First-principles data

Formula, Symmetry, System, Theory, Remark, Result, expt.
RhRu₂, "C2/c, no. 15", -, PBEsol, -, e-ph coupling constant 0.379; electronic mean free path at room temperature 7.666 nm, -
Heusler SnPd₂Sc, "Fm-3m, no. 225", -, r2SCAN, -, e-ph coupling constant 0.762; electronic mean free path at room temperature 3.697 nm, "electron–phonon coupling constant 0.52 (polycrystal, by McMillan's formula, inverted McMillan formula from Tc and the Debye temperature)"
β-AuTi₃, "Pm-3n, no. 223", -, r2SCAN, -, e-ph coupling constant 0.415; electronic mean free path at room temperature 3.363 nm, -
Zr₂ScN₃, "Immm, no. 71", -, r2SCAN, -, e-ph coupling constant 0.544; electronic mean free path at room temperature 7.586 nm, -
Ti6PtPd, Pm-3, -, r2SCAN, -, e-ph coupling constant 0.699; electronic mean free path at room temperature 1.572 nm, -
Ga₂Sc₆O, "Fm-3m, no. 225", -, r2SCAN, -, e-ph coupling constant 0.614; electronic mean free path at room temperature 2.211 nm, -
SnCu₄Ag, "F-43m, no. 216", -, r2SCAN, -, e-ph coupling constant 0.476; electronic mean free path at room temperature 8.892 nm, -
ZnAuCaSr, "Amm2, no. 38", -, r2SCAN, -, e-ph coupling constant 0.311; electronic mean free path at room temperature 8.801 nm, -
TiZrSi₂, "Pmc2₁, no. 26", -, r2SCAN, -, e-ph coupling constant 0.142; electronic mean free path at room temperature 14.62 nm, -
Al₂NiPt, "Fm-3m, no. 225", -, r2SCAN, -, e-ph coupling constant 0.558; electronic mean free path at room temperature 13.46 nm, -
HfZrMo2, Fm-3m, on the lattice of HfTaMo2, r2SCAN, doubtful, e-ph coupling constant 2.454; electronic mean free path at room temperature 1.468 nm, -
Ti2O, Pnnm, -, PBEsol, -, e-ph coupling constant 0.191; electronic mean free path at room temperature 8.642 nm, -
RuO2, P42/mnm, +0.5% uniaxial strain along [100], r2SCAN, "doubtful: the k-mesh, or the interpolation on it, may be too coarse", e-ph coupling constant 0.655, -
fluorite-type cobalt disilicide, "Fm-3m, no. 225", (110) plane strained biaxially by +2%, PBEsol, -, e-ph coupling constant 0.424; electronic mean free path at room temperature 9.484 nm, -
AgPdSrK, "Amm2, no. 38", -, r2SCAN, -, e-ph coupling constant 0.137; electronic mean free path at room temperature 23.57 nm, -
RhAl3, Cmcm, -, r2SCAN, -, e-ph coupling constant 0.359; electronic mean free path at room temperature 10.30 nm, -
hcp zirconium, -, shear strain of +4.5% between the [11-20] and [0001] directions, PBEsol, -, e-ph coupling constant 0.684; electronic mean free path at room temperature 3.019 nm, "unstrained Zr (hcp, P63/mmc): electron–phonon coupling constant 0.41"
Zr₃HfC₂N₂, "Pmmm, no. 47", fixed HfTi₃C₂N₂ cell, r2SCAN, -, e-ph coupling constant 0.385; electronic mean free path at room temperature 15.07 nm, -
MoW, "C2/m, no. 12", fixed TaMo cell, PBEsol, -, e-ph coupling constant 0.362; electronic mean free path at room temperature 12.94 nm, -
tungsten mononitride (WN), "Cm, no. 8", -, PBEsol, -, e-ph coupling constant 0.137; electronic mean free path at room temperature 18.14 nm, -
GaZnZr, "F-43m, no. 216", fixed ZrCuGa cell, PBEsol, -, e-ph coupling constant 0.869; electronic mean free path at room temperature 2.427 nm, -
Li2MgCd, Fm-3m, on the lattice of Li2MgIn, r2SCAN, -, e-ph coupling constant 0.412; electronic mean free path at room temperature 12.62 nm, -
MoTaAs₂, "Imm2, no. 44", (100) plane strained biaxially by -2%, PBEsol, -, e-ph coupling constant 0.333; electronic mean free path at room temperature 7.598 nm, -
tungsten diboride (WB₂), "Pmmn, no. 59", -, r2SCAN, -, e-ph coupling constant 0.214; electronic mean free path at room temperature 21.91 nm, -
MnP-type nickel monosilicide, "Pnma, no. 62", "+2.25% strain along [010], no Poisson relaxation", PBEsol, -, e-ph coupling constant 0.195; electronic mean free path at room temperature 15.97 nm, -
TiAgGa, Amm2, -, PBEsol, -, e-ph coupling constant 0.552; electronic mean free path at room temperature 3.536 nm, -
ZnLa₂Si, "Pmc2₁, no. 26", -, r2SCAN, doubtful, e-ph coupling constant 0.902; electronic mean free path at room temperature 1.380 nm, -
SrPd, Cmcm, -, r2SCAN, doubtful, e-ph coupling constant 0.109; electronic mean free path at room temperature 31.07 nm, -
InZnAuHf, "F-43m, no. 216", -, r2SCAN, doubtful: two programs disagree under PBEsol, e-ph coupling constant 0.634, -
Pd₂B, "C2/m, no. 12", fixed Ni₂B cell, r2SCAN, -, e-ph coupling constant 0.192; electronic mean free path at room temperature 26.12 nm, -
V₄C₃, "C2/m, no. 12", -, r2SCAN, -, e-ph coupling constant 0.399; electronic mean free path at room temperature 4.804 nm, -
VMoP2, Pmc21, 2 + 2 superlattice, r2SCAN, -, e-ph coupling constant 0.273; electronic mean free path at room temperature 6.756 nm, -